Calculated properties

compound  symmetry  system  method  result  observed
BaCdGe  P63/mmc  -  DFT (r2SCAN)  formation energy -0.6 eV per atom  -
GeNb2O7  C2/c  -  DFT (r2SCAN)  formation energy -2.5 eV per atom  -
CaMnIrO6  P-31c, trigonal  -  DFT (r2SCAN)  largest atomic moment 2.42 μB; magnetisation 0.00 T  -
Ba2LaSbO6  R-3, rhombohedral  -  DFT (r2SCAN)  formation energy -2.9 eV per atom  -
EuB8O7N4  P1, triclinic  -  DFT (r2SCAN)  bulk modulus 77 GPa  -
MnFeScO4  Imma, orthorhombic  -  hybrid DFT (HSE06)  calculated band gap 2.2 eV  -
Rb3As2Br9  P-3m1  -  r2SCAN+rVV10  volume 32 Å³ per atom  -
Tl4InTe3  I4/mcm, tetragonal  -  r2SCAN+rVV10  formation energy -0.4 eV per atom  -
WReSi  Pnma, orthorhombic  spin-restricted  DFT (r2SCAN)  bulk modulus 293 GPa  -
CsBa2SiO6  Ibam, orthorhombic  -  a learned potential, which relaxed it where DFT didn't  volume, as a learned potential alone relaxes it 17.12 Å³ per atom; formation energy, as a learned potential alone relaxes it -2.500 eV per atom; energy above rivals, as a learned potential alone relaxes it 175 meV per atom  -
NaNbS2  P63/mmc, hexagonal  -  DFT (r2SCAN)  density 4.20 g/cm³; energy above competing phases 6 meV/atom; cohesive energy 4.78 eV/atom  -
Li2Hg3S4  P-1, triclinic  -  r2SCAN+rVV10  volume 22 Å³ per atom  -
KAuTl2  P63/mmc, hexagonal  -  DFT (r2SCAN)  volume 30 Å³ per atom  -
Mg4ZnO5  I4/m  -  hybrid DFT (HSE06)  calculated least direct gap 5.72 eV  -
NiCuAl2  Fm-3m, cubic  -  DFT (r2SCAN)  magnetic moment 0.0 μB per atom  -
CsK2As7  R3, rhombohedral  -  DFT (r2SCAN)  formation energy -0.4 eV per atom  -
ZrCl3  P-1, triclinic  -  r2SCAN+rVV10  magnetic moment 0.0 μB per atom  -
Ho3Tl5  Cmcm  -  DFT-PBE  volume 27 Å³ per atom  -
KLaS2  R-3m  -  r2SCAN+rVV10  volume 29 Å³ per atom  volume = 28.79 Å³/atom (300 K, diffraction)
CuAu3  Pmmn, orthorhombic  -  DFT (r2SCAN)  magnetic moment 0.0 μB per atom  -
HfTiTe  C2/m, monoclinic  -  r2SCAN+rVV10  volume 22 Å³ per atom  -
Cs2TcBr5  P4/mmm, tetragonal  -  r2SCAN+rVV10  formation energy -1.3 eV per atom  -
LiBaPO4  I-4, tetragonal  -  DFT (r2SCAN)  bulk modulus 69 GPa  -
MgInGaTe4  I-4, tetragonal  -  r2SCAN+rVV10  formation energy -0.6 eV per atom  -
Fe8N7  R-3m  -  DFT (r2SCAN)  formation energy -0.1 eV per atom  -
V3BC  C2/m, monoclinic  -  DFT (r2SCAN)  magnetic moment 0.0 μB per atom  -
Rb2MnGeCl6  Fm-3m, cubic  -  r2SCAN+U  density 3.10 g/cm³; energy above competing phases 39 meV/atom  -
RbLi3Br4  Cmc21, orthorhombic  -  r2SCAN+rVV10  magnetic moment 0.0 μB per atom  -
LiBaAs  P-6m2, hexagonal  -  DD-RSH-CAM with spin-orbit coupling  calculated band gap 1.3 eV  -
Rb4LiAlO4  I222  -  DFT (r2SCAN)  volume 18 Å³ per atom  -
Pb2MgCdO6  R3, rhombohedral  -  DFT (r2SCAN)  formation energy -1.4 eV per atom  -
KBaTe4  P4/nbm, tetragonal  -  DFT (r2SCAN)  formation energy -1.0 eV per atom  -